Calculated properties

## LuSe5 (lutetium selenide) in No. 63, under 1.5 GPa pressure
vdW-DF-C09 results
density of states within about 0.4 eV of the Fermi level: 0.478 states/eV per atom

## K4Au2PBi in Amm2, -1% uniaxial strain along [100]
HSE results
computed smallest direct gap: 1.577 eV
hole mass (harmonic mean over directions): 1.129 m_e
energy relative to the unstrained cell: 0.129 meV/atom
uniaxial stress, positive in tension: -0.101 GPa

## Ba3FeRuO8 in R3m
MS0 results
net moment: 0.15 μB per atom

## CsBiF4 (cesium bismuth fluoride) in No. 5
PET-MAD-S 1.6 (machine-learned potential) results
volume: 20.3 Å³ per atom

## SrZnOTe in P63mc
GGA-PBEsol results
elastic constant C13: 27.34 GPa
elastic constant C33: 70.94 GPa
elastic constant C44: 22.58 GPa
Poisson's ratio (Hill average): 0.288
longitudinal speed of sound in a polycrystal: 3.981 km/s
transverse speed of sound in a polycrystal: 2.173 km/s

## LaVRhSn4 intermetallic in No. 62
GGA-PBE results
energy of formation: -0.37 eV per atom

## Fe2Co7Ni3 intermetallic in No. 8
HSE12s results
computed band gap: 0.00 eV

## scheelite-type YVO4 in I41/a, -4.5% uniaxial strain along [001]
r²SCAN results
volume: 11.6 Å³ per atom
expt.: unstrained YVO4 (I41/amd): volume 13.28 Å³/atom (diffraction)